{"compound": "monoclinic Bi4SSe5", "space_group": "Pm, No. 6", "system": "2D form, layer number N = 1", "method": "PBE+D3(BJ)", "calculated minimum vertical band gap [eV]": 1.348}
{"compound": "(001)-oriented monoclinic CoMo2S4 surface", "space_group": "C2/m, No. 12", "system": "10.8 Å thick film", "method": "r²SCAN", "remark": "doubtful: it includes the strain energy of another functional's geometry", "specific surface energy [J/m²]": 2.08}
{"compound": "BiAs2Sb3Se4Te5", "system": "sheet", "method": "GGA-PBE", "remark": "doubtful", "E_vac − E_CBM [eV]": 4.25}
{"compound": "indium monobismuthide", "system": "(100) slab, ≈12 Å thick, Bi → As substitution at the outermost Bi sites", "method": "LDA", "E_vac − EF [eV]": 4.44}
{"compound": "monoclinic HfSe2TaTe2", "space_group": "Pm, No. 6", "method": "PBE+D3(BJ)", "density of states within about 0.4 eV of the Fermi energy [states/eV per atom]": 0.447}
{"compound": "(11-20)-oriented trigonal AuNiPdSn surface", "space_group": "P3m1, No. 156", "system": "8.0 Å thick film", "method": "r²SCAN", "remark": "doubtful", "density of states within about 0.2 eV of the Fermi energy [states/eV per atom]": 0.492}
{"compound": "HfZrSi2O8", "space_group": "I-4m2", "system": "neutral Si vacancy (site 2 of 2), 36-atom cell", "method": "GGA-PBEsol", "mean outward relaxation of the nearest neighbours around the defect [Å]": 0.050, "largest host-atom relaxation distance [Å]": 0.081}
{"compound": "(11-20)-oriented rhombohedral PbSrTe2 surface", "space_group": "R-3m, No. 166", "system": "7.1 Å thick film", "method": "HSE06@PBE", "E_vac − E_CBM [eV]": 3.32}
{"compound": "ZnAl2P2I2", "system": "sheet", "method": "PBE+D3(BJ)", "remark": "doubtful", "E_vac − E_CBM [eV]": 3.34}
{"compound": "cubic CaMg4Y", "space_group": "F-43m, No. 216", "system": "cadmium dopant on a magnesium site (Cd_Mg), site fraction 1/16", "method": "optB88-vdW", "density of states within about 0.4 eV of the Fermi energy [states/eV per atom]": 0.777}
{"compound": "(010)-oriented orthorhombic MoW2 surface", "space_group": "Fmmm, No. 69", "system": "6.7 Å thick film", "method": "GGA-PBEsol", "specific surface energy [J/m²]": 3.48}
{"compound": "tetragonal B2C2La", "space_group": "P4/mbm, No. 127", "method": "GGA-PBEsol", "density of states within about 0.4 eV of the Fermi energy [states/eV per atom]": 0.191}
{"compound": "Ga2Al3P4As", "space_group": "Cm", "system": "(010) surface, 3.9 Å film", "method": "GGA-PBEsol", "ionization potential (IP) [eV]": 5.78}
{"compound": "(010)-oriented monoclinic CdTe2Zn surface", "space_group": "Cm, No. 8", "system": "11.1 Å thick film", "method": "r²SCAN", "average nearest-neighbor distance ⟨dNN⟩ [Å]": 2.666, "separation of the film's two opposite outermost atomic planes [Å]": 9.474, "closest atom–atom distance [Å]": 2.582}
{"compound": "gold", "system": "substitutional iron atom (Fe_Au), site fraction 1/27", "method": "MS2", "remark": "doubtful", "density of states within about 0.4 eV of the Fermi energy [states/eV per atom]": 0.352}
{"compound": "(11-20)-oriented hexagonal HfN2V surface", "space_group": "P-6m2, No. 187", "system": "5.3 Å thick film", "method": "r²SCAN", "calculated E_gap [eV]": 0.00}
{"compound": "(11-20)-oriented rhombohedral N2TiZr surface", "space_group": "R-3m, No. 166", "system": "7.8 Å thick film", "method": "GGA-PBE", "E_vac − EF [eV]": 2.74}
{"compound": "monoclinic Ge2HfO8Zr", "space_group": "C2, No. 5", "system": "neutral vacant germanium site (Va_Ge) (site 2 of 2), 24-site supercell", "method": "r²SCAN", "mean outward relaxation of the nearest neighbours around the defect [Å]": 0.128, "largest host-atom relaxation distance [Å]": 0.138}
{"compound": "monoclinic Ga4N6ScY", "space_group": "Cm, No. 8", "method": "LDA", "calculated maximum gap around the Fermi energy [eV]": 2.682, "calculated energy of the lowest unoccupied state relative to the highest occupied state [eV]": 2.682}
{"compound": "Rh2Sn", "space_group": "Pnma", "lab value": "a = 5.52, b = 4.221, c = 8.209 Å (diffraction, on the paper's own axes)", "method": "GGA-PBEsol", "lattice parameter along the a axis [Å]": 5.517, "cell parameter along the b axis [Å]": 4.198, "c lattice constant [Å]": 8.025}
{"compound": "SeTeW", "system": "niobium dopant on a tungsten site (Nb_W) in a sheet, 8.33% Nb doping", "method": "GGA-PBEsol", "calculated maximum gap around the Fermi energy [eV]": 1.288, "calculated energy of the lowest unoccupied state relative to the highest occupied state [eV]": 0.000}
{"compound": "rhombohedral BrClNi", "space_group": "R3m, No. 160", "system": "2D form, layer number N = 1", "method": "PBE+D2", "magnetic moment per atom [μB per atom]": 0.67}
{"compound": "tetragonal Cu2GaInSe4", "space_group": "I-4, No. 82", "system": "mercury dopant on a gallium site (Hg_Ga), site fraction 1/4", "method": "MACE-MPA-0 (machine-learned potential)", "ΔE_sub [eV]": 1.11}
{"compound": "monoclinic Ir2NiPtSi4", "space_group": "Pm, No. 6", "system": "neutral vacant platinum site (Va_Pt), 32-atom host supercell, chemical potentials taken from the elemental phases", "method": "GGA-PBE", "defect formation enthalpy ΔHf [eV]": 2.75}